Within r2SCAN+rVV10, MgSb$_{2}$Se$_{4}$ in Cmc2$_{1}$ is found to have a density of 5.14 g/cm³, an energy above competing phases of -2 meV/atom and a cohesive energy of 3.23 eV/atom. Within r2SCAN, the (100) surface plane of copper cobalt sulfide (CuCoS$_{4}$) in P2$_{1}$/c is found to have a surface energy of 0.33 J/m². CoGeS in Pbca was studied in r2SCAN, where its volume equals 14.2 Å³ per atom. Within r2SCAN, calcium palladium germanide (Ca$_{2}$Pd$_{3}$Ge) in R$\bar{3}$m is found to have a volume of 18.7 Å³ per atom. Within a thermal average over PBEsol's bands (fitted to HSE06's), lithium magnesium oxide (Li$_{2}$MgO$_{2}$) in P$\bar{3}$m1 is found to have an electrons' conductivity mass on HSE06's bands of 0.540 mₑ. The (010) surface plane of Ca-Y-Cu compound CaYCu$_{3}$ in Cmcm was studied in r2SCAN, where its work function equals 2.76 eV. wurtzite lithium chloride was studied in HSE06, where its volume equals 20.6 Å³ per atom. Measurements on LiCl (Fm-3m) find a volume of 17.00 Å³/atom (diffraction). Hf2NbMn8Al in P3m1 was studied in r2SCAN, where its bulk modulus equals 87 GPa.